tetragonal AlInSb2 (space group P-4m2, no. 115) by revPBE => volume 34 Å³/atom
HfTiO4 (space group Pmn21), at 2 GPa by PBEsol => volume 11 Å³/atom
trigonal AlGa5N6 (space group P3m1, no. 156), (0001) plane strained biaxially by -1.5% by PBEsol => lattice strain perpendicular to the (0001) planes 0.748 %
Ag5AuSn2 (space group Pmm2) by PET-OMat-S (machine-learned potential) (remark: without LO-TO splitting) => highest optical phonon frequency at Γ 133 cm^-1
tetragonal MgBaAs (space group I4/mmm, no. 139) by PBEsol => theoretical energy band gap 0.0 eV
tetragonal CoKF3 (space group P4/mmm, no. 123), at 4.5 GPa by MACE-MPA-0 (machine-learned potential) => volume 13 Å³/atom; vs expt.: CoKF3 (Pm-3m) at ambient pressure: volume = 13.49 Å³/atom (diffraction)
MgCr2S4 (space group Fd-3m), on the lattice of CdCr2S4 by MACE-MPA-0 (machine-learned potential) => min. optical phonon freq. at Γ (imag. as negative) 118.6 cm^-1
orthorhombic ReNbB (space group Fmmm, no. 69), -1.5% strain applied along the [001] axis by PBE => volume 12 Å³/atom
tetragonal Cu4KS3 (space group P4/mmm, no. 123) by r2SCAN => E_form -0.5 eV per atom
tetragonal TaScBa2O6 (space group P4/mmm, no. 123), (001) plane strained biaxially by -1.2% by PBE => lattice strain perpendicular to the (001) planes 0.798 %
stishovite (SiO2) (space group P42/mnm), at 5 GPa by PBEsol => min. optical phonon freq. at Γ (imag. as negative) 210.3 cm^-1
tetragonal SiNi6Al (space group P4/mmm, no. 123) by PBE => mean density of states in a window of roughly ±0.2 eV centred on E_F 0.837 states/eV per atom, near-E_F spin polarization -35.61 %, largest atomic spin magnetic moment 0.156 Bohr magnetons
orthorhombic NbCrO4 (space group Cmmm, no. 65) by PW91 => total magnetic moment per atom 0.5 μB per atom
trigonal Mg2SiO4 (space group P-3m1, no. 164), at 7.5 GPa by PBE => theoretical minimum direct band gap 5.026 eV; vs expt.: Mg2SiO4 (forsterite, olivine, Pnma) at ambient pressure: band gap = 8.8 eV (approximate)
tetragonal AlInN2 (space group I-42d, no. 122) by optB86b-vdW (remark: doubtful: it includes the strain energy of another functional's geometry) => energy relative to the Pmc21 phase -7.76 meV/atom
monoclinic AlB3N4 (space group Pm, no. 6) by rev-vdW-DF2 => volume 8 Å³/atom
orthorhombic MoTa (space group Cmmm, no. 65) by PET-OMat-S (machine-learned potential) => min. optical phonon freq. at Γ (imag. as negative) 159.8 cm^-1
ScHF2 (space group P4/mmm) by GW (G0W0@LDA) => theoretical minimum direct band gap 6.806 eV
hexagonal VTa2N3 (space group P-6, no. 174) by PET-OMAD-S (machine-learned potential) (remark: without LO-TO splitting) => highest optical phonon frequency at Γ 702 cm^-1
orthorhombic AlCoTaTi (space group Pmmm, no. 47), +3.38% shear, axes [001] and [100] by PBEsol => theoretical energy band gap 0.0 eV
rhombohedral Ge3Si (space group R3m, no. 160) by PBEsol (remark: doubtful) => electron effective mass 0.04 m_e
PdSe (space group Fm-3m) by PBE => E_form -0.2 eV per atom
monoclinic SnGe7SSe7 (space group Pm, no. 6), -0.75% strain applied along the [001] axis by rVV10 => a 4.531 Å, unit-cell edge length b 3.953 Å, lattice constant c 22.42 Å, ρ 5.011 g/cc, nearest-neighbor distance averaged over all atoms 2.605 Å, shortest bond length from Se to its first coordination sphere 2.600 Å
hexagonal BN (space group P-6m2, no. 187), (0001) plane strained biaxially by -2.4% by rev-vdW-DF2 => volume 8 Å³/atom; vs expt.: unstrained BN (F-43m): volume = 5.91 Å³/atom (diffraction)